First-principles data

When As2 Cu3 Rb3 (R-3m) is calculated with DD-r2SCANH with spin-orbit coupling, the computed energy gap is 2.43 eV.
When Cl1 O1 Pt1 S2 Tm1 (P-3m1) is calculated with r2SCAN+rVV10 (remark: 4f levels left out), the computed energy gap is 0.98 eV.
When Ba1 Cl3 Li1 (Imma) is calculated with hybrid DFT (HSE06), the computed energy gap is 5.98 eV.
When Br3 Rh1 (C2/m) is calculated with DD-r2SCANH with spin-orbit coupling, the computed energy gap is 2.73 eV.
We ran hybrid DFT (HSE06) on Fe1 S1 Te1 (P213) and found that its computed energy gap is 1.66 eV.
We ran rev-vdW-DF2 on Bi2 I1 Li1 Sr1 (P4/nmm) and found that its computed energy gap is 0.00 eV.
We ran DFT (LDA) on Li1 Mo1 O6 Ta1 (P31c) and found that its computed energy gap is 2.31 eV.
When B2 K3 Nb3 O12 (P31m) is calculated with DFT (r2SCAN), the computed energy gap is 2.93 eV.
When Bi(OH)S (P21) is calculated with hybrid DFT (HSE06), the computed energy gap is 2.42 eV.
We ran hybrid DFT (HSE06) on Ga1 Se1 (C2/m) and found that its computed energy gap is 2.51 eV. Measurements on Ga1 Se1 (phase not stated) find a band gap of 2.02 eV (298 K).
We ran DFT-PBE on K2ICl3 (R-3m) and found that its computed energy gap is 2.00 eV.
We ran DD-r2SCANH with spin-orbit coupling on Br3 Cs1 (Pnma) and found that its computed energy gap is 4.32 eV.
We ran hybrid DFT (HSE06) on Ge1 Te4 Zr1 (Cmc21) and found that its computed energy gap is 0.79 eV. Experiment gives Ge1 Te4 Zr1 (Cmc21) an optical gap of 0.5 eV (roughly, an indirect gap, at room temperature, from a Tauc plot, on bulk flakes).
When Li4ZnO3 (I-4m2) is calculated with hybrid DFT (HSE06), the computed energy gap is 4.90 eV.
We ran hybrid DFT (HSE06) on ordered inverse spinel Mg2TiO4 and found that its computed energy gap is 5.24 eV.
We ran DD-r2SCANH with spin-orbit coupling on Ba1 F2 H2 Mg1 (Cmc21) and found that its computed energy gap is 5.26 eV.